crystal	symmetry	system	theory	computed lowest direct band-gap energy E<sub>dir</sub> [eV]	lab value
BiInSe<sub>2</sub>Te	-	two-dimensional crystal	DFT (PBE)	1.261	-
Ge<sub>2</sub>OF<sub>2</sub>	C2/m	-	DFT-LDA	3.229	-
InS	P-6m2	-	GW (G₀W₀@PBEsol)	1.340	InS (β, orthorhombic): smallest direct gap 2.58 eV
MgCdZn<sub>2</sub>Se<sub>4</sub>	Cm	-	GLLB-SC	2.422	-
Ca<sub>2</sub>TiZrO<sub>6</sub>	P4/mmm	-	r2SCAN meta-GGA	2.995	-
marcasite-type RuP<sub>2</sub>	Pnnm	-	r²SCAN+rVV10	1.135	-
MgCdNF	P3m1	-	HSE06 hybrid DFT	0.256	-
GaAl<sub>2</sub>As<sub>3</sub>	Imm2	uniaxially strained by -2.4% along [100]	mBJ	2.251	-
ordered Zr<sub>0.75</sub>Ti<sub>0.25</sub>O<sub>2</sub>	C222	under biaxial strain of -0.75% in the (100) plane	DFT (PBEsol)	2.928	-
Si2GeO6	C222	-1% biaxial strain in the (100) plane	GLLB-SC	8.180	-
SnGe<sub>2</sub>N<sub>4</sub>	Imma	-	RPBE	0.617	-
Hf<sub>3</sub>S<sub>5</sub>Te	-	two-dimensional crystal, isotropic in-plane strain of +1.5%	HSE06@PBE	2.460	-
In<sub>3</sub>P<sub>2</sub>As	Cm	44% unlike-species pairs, Cm ordering	HSE06@PBE	0.890	-
SiO<sub>2</sub>	Pna2<sub>1</sub>	uniaxially strained by +2.4% along [001]	HSE06 hybrid DFT	7.401	unstrained SiO2 (P42/mnm): optical gap 8.75 eV (single crystal, 290 K, optical absorption threshold)
Al<sub>2</sub>O<sub>3</sub>	R3m	under biaxial strain of +1.5% in the (0001) plane	GW (G₀W₀@PBE)	6.348	unstrained Al2O3 (α (corundum), R-3c): band gap 9.0 eV (approximate value)
Al<sub>3</sub>V<sub>3</sub>N<sub>8</sub>	R3	-	DFT (PBE)	0.349	-